Simulation summary

According to PBEsol, SnAgIn [P4/nmm] has an incompressibility of 64 GPa.
According to GFN1-xTB (tight binding), In5PAs4 [I-4] has an incompressibility of 55 GPa.
At the PET-OMat-S (machine-learned potential) level, Cd3Mg3S2Se4 [P-3m1] shows an incompressibility of 65 GPa.
At the r2SCAN level, BaCa8As5P [P1] shows an incompressibility of 40 GPa.
According to PET-MAD-S 1.6 (machine-learned potential), Mg2LaCdP3 [P63/mmc] has an incompressibility of 59 GPa.
At the PET-MAD-S 1.6 (machine-learned potential) level, Ca8Cd3Ag [P422] shows an incompressibility of 26 GPa.
At the SevenNet-0 (machine-learned potential) level, AgCuCdSiSe4 [I-4] shows an incompressibility of 53 GPa.
According to PET-MAD-S 1.6 (machine-learned potential), TiAgAl3 [P3m1] has an incompressibility of 98 GPa.
According to PET-OMAD-S (machine-learned potential), Ba2CaS3 [P-3m1] has an incompressibility of 48 GPa.
At the MACE-MPA-0 (machine-learned potential) level, KLiSO4 [F-43m] shows an incompressibility of 45 GPa.
At the PBEsol level, Sc4NSe3 [Cmmm] shows an incompressibility of 105 GPa.
According to PET-OMAD-S (machine-learned potential), TaNi2Si2 [I4/mmm] has an incompressibility of 204 GPa.
According to PBEsol, LaRhNiP2 [I-4m2] has an incompressibility of 144 GPa.
According to PBEsol, LaAuPd2 [R3m] has an incompressibility of 94 GPa.
According to HSE06, Mo3WN8 [P-6m2] has an incompressibility of 380 GPa.
According to PBEsol, SnCdZnO3 [P-3m1] has an incompressibility of 138 GPa.
According to PET-OMAD-S (machine-learned potential), LaBiO2S [P3m1] has an incompressibility of 90 GPa.
According to PET-OMat-S+D3(BJ) (machine-learned potential), Ga4TeSeS2 [Cm] has an incompressibility of 29 GPa.
According to PBEsol, LiSeAsS [Pm] has an incompressibility of 36 GPa.
According to PBEsol, TiMoCAs [P63mc] has an incompressibility of 211 GPa.
When WN (P-6m2) is measured, the bulk modulus is 342 GPa (powder, hydrostatic volume compression). At the PET-OMAD-S (machine-learned potential) level, NbO-type WN shows an incompressibility of 353 GPa.
At the r2SCAN level, InLuZn [P-62m] shows an incompressibility of 78 GPa.
At the PBEsol level, PbZn3Te2Se2 [Cmm2] shows an incompressibility of 40 GPa.
At the PBEsol level, W2IrPt [Cmmm] shows an incompressibility of 346 GPa.
According to Hartree-Fock+SOC, BaCa2O3 [Immm] has an incompressibility of 93 GPa.
At the MACE-MPA-0 (machine-learned potential) level, CaAg2SiSeS3 [P1] (remark: doubtful: it relaxed to a cell whose proportions differ from the given one's by over 8%) shows an incompressibility of 36 GPa.
At the PBEsol level, MgSnSeO6 [P312] shows an incompressibility of 123 GPa.
According to HSE06, MgTlO6Cl [P312] has an incompressibility of 139 GPa.
At the PBEsol level, W4Cu [I4/m] shows an incompressibility of 280 GPa.
At the PET-OMat-S (machine-learned potential) level, YPd2As2 [P-3m1] shows an incompressibility of 93 GPa.
According to PET-OMAD-S (machine-learned potential), Cu2GaBS4 [I-4] has an incompressibility of 99 GPa.
At the PET-OMat-S (machine-learned potential) level, Nb3W2Mo [P2/m] shows an incompressibility of 222 GPa.